DFT results

rocksalt mercury selenide in Fm-3m by PBEsol → volume 22.8 Å³/atom; vs expt.: HgSe (F-43m): volume 28.07 Å³/atom (diffraction)